crystal	space group	system	functional	remark	result	measured
triclinic C18H16N2O4	P-1	pressurized to 4.5 GPa	r2SCAN+D3(BJ)	doubtful: two programs disagree under rVV10	electron effective mass 2.37 m_0	-
orthorhombic In5GaN3Sb3	Pmm2	-	r²SCAN	-	589 nm reflectivity 26.51 %; refractive index at a wavelength of 589 nm 2.709; extinction coefficient at 589 nm 0.994; refractive index at a wavelength of 193 nm 1.126; extinction coefficient at 193 nm 1.900	-
triclinic Ag2CdGeTe3S	P1	P1-ordered, unlike-pair fraction 67%	TPSSh	-	computed VBM–CBM gap 0.94 eV	-
monoclinic CCl3F3Si	C2/m	-	optB88-vdW	without LO-TO splitting	highest phonon wavenumber at q = 0 (without LO–TO splitting) 1143 cm-1	-
cubic Ta2MoOs intermetallic	Fm-3m	fixed Ta2MoFe cell	rSCAN	-	computed VBM–CBM gap 0.00 eV	-
rhombohedral InB4N2P3	R3m	-	vdW-DF	doubtful: it includes the strain energy of another functional's geometry	heat of formation -0.19 eV per atom	-
orthorhombic Eu2SnSeTe2	Imm2	-	GGA-PBEsol	-	computed VBM–CBM gap 0.00 eV	-
tetragonal CrGa intermetallic	I-4m2	-	GGA-PBEsol	-	mean atomic volume 14.3 A^3/atom	CrGa (R-3m): volume = 13.78 Å³/atom (diffraction)